Computed values

LDA (VWN) predicts that cubic BAs [F-43m] (+2% biaxial strain in the (001) plane) has a mh* (harmonic average over directions) of 0.220 m₀. DFT (PBEsol) predicts that Pd2GeSi [P4/mmm] (remark: without LO-TO splitting) has an ω_max(Γ) of 303 cm-1. PBE0@PBE gives rock-salt calcium selenide a calculated bandgap of 3.76 eV. In experiments on it, the band gap is 3.85 eV (NaCl structure, 2 K, indirect, X-Gamma). hybrid DFT (HSE06) gives sulvanite-type copper niobium selenide a calculated direct gap Eg,dir of 2.747 eV. Experimentally, it has a smallest direct gap of 2.45 eV (powder, optical absorption). DFT (PBEsol) predicts that trigonal GaBP2 [P3m1, No. 156] (biaxial ε∥ = +1%, (0001) plane) has an atomic volume of 15.8 Å3/atom. DFT (PBEsol) predicts that wurtzite boron nitride (at 3 GPa) has a calculated bandgap of 4.93 eV. Experimentally, BN (hexagonal, P63/mmc) at ambient pressure has a band gap of 6.4 eV (approximate). DFT (r2SCAN) predicts that tetragonal ditantalum silicide [I4/mcm, No. 140] (at 16 GPa) has an electronic DOS in a window of about ±0.2 eV centered on the Fermi energy of 0.475 states/eV per atom, an orientationally averaged unscreened plasma frequency of 3.607 eV, an ab-plane unscreened plasma frequency of 3.284 eV, an unscreened plasma frequency along c of 4.177 eV, a bulk resistivity × MFP, directional mean of 17.50 10⁻¹⁶ Ω m² and an in-plane ρ0 × λ (⊥ c) of 19.00 10⁻¹⁶ Ω m². DFT (PBE) predicts that NaNCO [R3m] (+2% biaxial strain in the (0001) plane, other dimensions held) has a calculated bandgap of 4.52 eV. PET-OMAD-S (machine-learned potential) gives B20 cobalt monosilicide (remark: without LO-TO splitting) an ω_max(Γ) of 435 cm-1. Experiment gives it a highest zone-centre phonon of 423.4 cm⁻¹ (B20 cubic, single crystal, 40 K, inelastic neutron scattering). DFT (PBE) predicts that Mg2Si [Fm-3m] (+2.4% uniaxial strain along [111]) has an elastic strain energy of 3.916 meV per atom and a uniaxial stress σ (positive in tension) of 2.332 GPa. PBE+D4 predicts that RbNa3Br4 [Pm-3m] has an average electron effective mass of 0.35 m₀. MS2 predicts that cubic lithium sulphide (at 3 GPa) has a calculated bandgap of 3.83 eV. GFN1-xTB (tight binding) predicts that tetragonal ordered Ge0.125Si0.875 [P-4m2, No. 115] has an atomic volume of 22.2 Å3/atom. DFT (PBE) predicts that rock-salt strontium telluride (remark: without LO-TO splitting) has an ω_max(Γ) of 111 cm-1. PET-OMat-S (machine-learned potential) predicts that Nb2CSn MAX phase [P63/mmc, No. 194] has an atomic volume of 16.1 Å3/atom. AM05 gives NaTiSe2 [R-3m] a total magnetic moment per atom of 0.10 μB per atom. GFN1-xTB (tight binding) gives B2NP [I-42d] (remark: without LO-TO splitting) an ω_max(Γ) of 897 cm-1. DFT (PBEsol) predicts that AlB2-type MgB2 [P6/mmm] has an in-plane ρ0 × λ (⊥ c) of 8.394 10⁻¹⁶ Ω m² and a (ρλ)_c of 10.34 10⁻¹⁶ Ω m². DFT (PBEsol) predicts that NaTlO2 [R-3m] (at 3 GPa) has a (V − V0)/V0 of -3.353 %. GFN1-xTB (tight binding) gives tetragonal ordered Ge0.5Si0.5C [P-4m2, No. 115] a calculated bandgap of 2.22 eV. PET-OMAD-S (machine-learned potential) gives hexagonal-diamond germanium [P63/mmc, No. 194] an atomic volume of 22.8 Å3/atom. Experiment gives Ge (Fd-3m) a volume of 22.64 Å³/atom (298 K, diffraction). DFT-LDA gives hexagonal ordered Si0.5Sn0.5 [P-6m2, No. 187] (biaxial ε∥ = -1.6%, (0001) plane) an atomic volume of 25.5 Å3/atom. DFT-LDA predicts that tetragonal Al2IrRh [P4/mmm, No. 123] has an electronic DOS in a window of about ±0.2 eV centered on the Fermi energy of 0.252 states/eV per atom and an average Fermi velocity of 4.711 10⁵ m/s. DFT (PBEsol) gives tetragonal ordered Nb0.25Ta0.75 [P4/mmm, No. 123] an electronic DOS in a window of about ±0.2 eV centered on the Fermi energy of 1.393 states/eV per atom, an average Fermi velocity of 5.197 10⁵ m/s, a G_Hill of 63.74 GPa, a VRH Young's modulus of 173.0 GPa, an elastic constant C11 of 284.1 GPa and an elastic constant C12 of 157.8 GPa. PBE+SOC gives tetragonal AgAu [P4/mmm, No. 123] an electronic DOS in a window of about ±0.2 eV centered on the Fermi energy of 0.236 states/eV per atom and an average Fermi velocity of 11.75 10⁵ m/s. DFT (PBE) predicts that CsCl-type PdMg has an atomic volume of 16.2 Å3/atom. In the lab, it shows a volume of 15.19 Å³/atom (diffraction). DFT (PBEsol) predicts that TaRe [P4/nmm] has an electronic DOS in a window of about ±0.2 eV centered on the Fermi energy of 0.647 states/eV per atom, an average Fermi velocity of 3.907 10⁵ m/s, an orientationally averaged unscreened plasma frequency of 5.114 eV, an ab-plane unscreened plasma frequency of 5.452 eV, an unscreened plasma frequency along c of 4.362 eV and a bulk resistivity × MFP, directional mean of 10.32 10⁻¹⁶ Ω m². DFT (PBE) predicts that cubic ZnIn2S4 [Fd-3m] has an average electron effective mass of 0.11 m₀. DFT (PBEsol) gives trigonal Al2GaSbP2 [P3m1, No. 156] a density of 3.688 g/cm^3, a ⟨dNN⟩ of 2.411 Å, a lattice parameter along the a axis of 4.020 Å, a c of 9.889 Å and an average of the 4 shortest interatomic distances from the Sb site of 2.583 Å. DFT (r2SCAN) predicts that Pt [Fm-3m] (+1.5% biaxial strain in the (001) plane) has an atomic volume of 15.4 Å3/atom. In the lab, unstrained Pt (Fm-3m) shows a volume of 15.08 Å³/atom (diffraction). rev-vdW-DF2 gives trigonal Al2RhTi [P3m1, No. 156] (lattice fixed to that of TiAgAl2) an electronic DOS in a window of about ±0.2 eV centered on the Fermi energy of 0.884 states/eV per atom and an average Fermi velocity of 2.561 10⁵ m/s. DFT (PBEsol) predicts that rock-salt scandium monosulfide [Fm-3m, No. 225] (+1.6% [001] uniaxial strain) has a resistivity ρ at 300 K of 31.9 μΩ cm. In the lab, unstrained ScS (Fm-3m) shows a resistivity of 20 μΩ cm (300 K).